Computed values

SnGeS2 (space group Pmn21) by rVV10 → mean atomic volume 24.1 Å³ per atom
monoclinic GaAlO3 (space group Cm), biaxially strained by +1% in the (100) plane by DFT (PBE) → mean atomic volume 10.4 Å³ per atom
NiAs-type CoAs by MACE-MPA-0 (machine-learned potential) → mean atomic volume 13.9 Å³ per atom [lab value: CoAs (Cmcm): volume = 13.43 Å³/atom (diffraction)]
hexagonal TiC (space group P63mc) by DFT (PBEsol) → mean atomic volume 11.5 Å³ per atom [lab value: TiC (Fm-3m): volume = 10.13 Å³/atom (diffraction)]
orthorhombic Ga3AlAs2Sb2 (space group Pmm2) by DFT (PBE) → mean atomic volume 26.9 Å³ per atom
tetragonal Sn5Ge3O8 (space group P4mm), ordered, space group P4mm, 33% unlike pairs by rVV10 → mean atomic volume 17.3 Å³ per atom
rhombohedral LiOsO3 (space group R-3c) by SevenNet-l3i5 (machine-learned potential) → mean atomic volume 10.1 Å³ per atom
rock-salt MnS by MACE-MPA-0 (machine-learned potential) (remark: not the ground state) → mean atomic volume 16.8 Å³ per atom [lab value: volume = 17.82 Å³/atom (diffraction)]
cubic ZrNi4Zn (space group F-43m), -1.6% [001] uniaxial strain by DFT (LDA) → mean atomic volume 12.0 Å³ per atom
monoclinic GeSi7 (space group C2/m), biaxially strained by +1.5% in the (010) plane by MACE-MPA-0 (machine-learned potential) → mean atomic volume 21.2 Å³ per atom
beta-Si3N4 (space group P63/m), at a pressure of 9 GPa by PET-OMat-S (machine-learned potential) → mean atomic volume 10.2 Å³ per atom [lab value: Si3N4 (P63/m) at ambient pressure: volume = 10.40 Å³/atom (295 K, diffraction)]
trigonal GaAl2N3 (space group P3m1), biaxially strained by +2% in the (0001) plane by CHGNet 0.3.0 (machine-learned potential) → mean atomic volume 11.3 Å³ per atom
monoclinic Mo2Pt4NiSi5 (space group Pm), -2% [001] uniaxial strain by DFT (r2SCAN) → mean atomic volume 14.6 Å³ per atom
orthorhombic CoRh (space group Cmcm) by RPBE (remark: not the ground state) → mean atomic volume 13.2 Å³ per atom
chalcopyrite CuInSe2 (space group I-42d), biaxially strained by +0.75% in the (001) plane by DFT (PBEsol) → mean atomic volume 24.2 Å³ per atom [lab value: unstrained CuInSe2 (I-42d): volume = 24.26 Å³/atom (diffraction)]
orthorhombic NiPt3Pd2Au2 (space group Fmm2), biaxially strained by +2.25% in the (010) plane by DFT (PBE) → mean atomic volume 16.0 Å³ per atom
α-quartz SiO2 (space group P3221), biaxially strained by -2.4% in the (0001) plane by DFT (r2SCAN) → mean atomic volume 12.1 Å³ per atom [lab value: unstrained SiO2 (P3221): volume = 12.54 Å³/atom (diffraction)]
trigonal La2ScIn9 (space group P-3m1) by PET-OMAD-S (machine-learned potential) → mean atomic volume 24.6 Å³ per atom
liberite (Li2BeSiO4) by PBE+D3(BJ) → mean atomic volume 8.8 Å³ per atom [lab value: volume = 8.88 Å³/atom (diffraction)]
rock-salt KBr (space group Fm-3m) by DFT (PBE) → mean atomic volume 37.7 Å³ per atom [lab value: volume = 35.69 Å³/atom (diffraction)]
rhombohedral SnGeSSe (space group R3m) by DFT (PBE) → mean atomic volume 24.6 Å³ per atom
trigonal GaAlNAs (space group P3m1), biaxially strained by -2% in the (0001) plane by PET-MAD-S 1.6 (machine-learned potential) → mean atomic volume 16.0 Å³ per atom
hexagonal TiS (space group P-6m2) by GFN1-xTB (tight binding) → mean atomic volume 15.7 Å³ per atom [lab value: TiS (R-3m): volume = 14.86 Å³/atom (diffraction)]
cubic perovskite BaZrO3, -1.6% [110] uniaxial strain by DFT (r2SCAN) → mean atomic volume 14.8 Å³ per atom [lab value: unstrained BaZrO3 (Pm-3m): volume = 14.73 Å³/atom (diffraction)]